Simulation summary

AgLi₂Sb (Fm3̄m)
functional: r2SCAN+D3(BJ)
remark: doubtful: the cell's symmetry or starting geometry may have kept it from a lower structure
average volume per atom: 16.9 A^3/atom
measured: AgLi2Sb (F-43m): volume = 17.83 Å³/atom (diffraction)

Mo₂S₂TeSe (R3m), 2 + 2 superlattice
functional: PET-OMat-S+D3(BJ) (machine-learned potential)
average volume per atom: 19.4 A^3/atom

BaAl₄ (I4/mmm)
functional: DFT (PBEsol)
average volume per atom: 22.9 A^3/atom

PdPtGe₂ (P2₁/c), 2 + 2 superlattice
functional: DFT (PBE)
average volume per atom: 16.7 A^3/atom

ThPS (P4/nmm)
functional: DFT (PBEsol)
average volume per atom: 20.7 A^3/atom

In4Al2PNSb4 (P-4m2), 2 + 2 superlattice
functional: DFT (PBEsol)
average volume per atom: 27.3 A^3/atom

HgZnSeTe (Pmm2)
functional: rev-vdW-DF2
average volume per atom: 29.8 A^3/atom

TaNbCN (P3m1), 3 + 3 superlattice
functional: DFT (PBEsol)
average volume per atom: 11.0 A^3/atom

rhombohedral Ni3Se2 (R32)
functional: DFT (LDA)
average volume per atom: 14.1 A^3/atom
measured: volume = 15.21 Å³/atom (diffraction)

Sn₄SSeTe₂ (Pm)
functional: DFT (LDA)
average volume per atom: 27.6 A^3/atom

InGaAl₂As₃Sb (P2₁), 2 + 2 superlattice
functional: DFT (PBEsol)
average volume per atom: 25.5 A^3/atom

VCrMo₂N₄ (P3̄m1), 1 + 1 superlattice
functional: DFT (PBEsol)
remark: doubtful
average volume per atom: 9.0 A^3/atom

MgCdTe2 (P-4m2)
functional: DFT (PBEsol)
average volume per atom: 33.8 A^3/atom

Cs₂Se (Fm3̄m)
functional: PET-OMat-S (machine-learned potential)
average volume per atom: 51.5 A^3/atom

Sn₂CSi (P4̄m2)
functional: DFT (PBEsol)
average volume per atom: 21.1 A^3/atom

AlGaP₂ (P4̄m2), 2 + 2 superlattice
functional: PET-MAD-S 1.6 (machine-learned potential)
average volume per atom: 20.4 A^3/atom

anatase-type SnO₂
functional: PET-MAD-S 1.6 (machine-learned potential)
average volume per atom: 13.7 A^3/atom
measured: SnO2 (P42/mnm): volume = 11.92 Å³/atom (diffraction)

Li₂ClBr (Pmc2₁)
functional: DFT (LDA)
average volume per atom: 21.4 A^3/atom

AlInGa₂Sb₄ (P4̄m2), 2 + 2 superlattice
functional: PET-OMat-S (machine-learned potential)
average volume per atom: 31.6 A^3/atom

cubic BaTiO₃ (Pm3̄m)
functional: PET-OMat-S (machine-learned potential)
average volume per atom: 13.1 A^3/atom
measured: volume = 12.87 Å³/atom (diffraction)

KGeSb (P6₃mc)
functional: DFT (r2SCAN)
average volume per atom: 32.1 A^3/atom

Ni₆FePt (Fm3̄m), 1 + 1 superlattice
functional: DFT (PBE)
average volume per atom: 11.7 A^3/atom

SnGe₃Se₂S₂ (Pm)
functional: rev-vdW-DF2
average volume per atom: 23.2 A^3/atom

CsSnClIBr (P4/mmm), 2 + 2 superlattice
functional: DFT (PBE)
average volume per atom: 42.5 A^3/atom